Simulation summary

SrB6 (Pm-3m)
functional: HSE06
calculated widest gap near the Fermi level: 0.404 eV
calculated gap between filled and empty levels: 0.404 eV
lab value: band gap = 1.15 eV (cubic hexaboride, single crystal, ARPES)

Yb2O2Se (P-3m1)
functional: r²SCAN
volume: 16 Å³/atom
lab value: volume = 16.41 Å³/atom (diffraction)

Sr2Ag2ZrSe5 (C2/m)
functional: r²SCAN
hole mass (harmonic mean over directions): 0.403 m_e

Hf2Zr2TaS10 (P-3m1), O_{i}⁰, simulation box of 45 atoms
functional: r2SCAN+D3(BJ)
density of states within about 0.4 eV of the Fermi level: 0.198 states/eV per atom

Heusler ZrNi2Ga(110) surface, slab thickness = 6.4 Å
functional: BEEF-vdW
surface energy: 1.6 J/m2

In2GaAl5N8 (Cm), Va_{N}⁰ (site 3 of 8), supercell size: 32 atoms, reference: pure elements
functional: r²SCAN
formation energy: 4.8 eV

BaPt4Si4(001) surface (I4/m), slab thickness = 9.2 Å
functional: r²SCAN
mean distance to the nearest neighbour: 2.485 Å
distance between the film's outermost nuclei: 7.785 Å
shortest distance between two atoms: 2.348 Å

BaMgAu, slab cut parallel to the (101) plane, ~12 Å thick, indexed on the ordered crystal's axes, outermost Au replaced by Ge
functional: r²SCAN
work function: 3.4 eV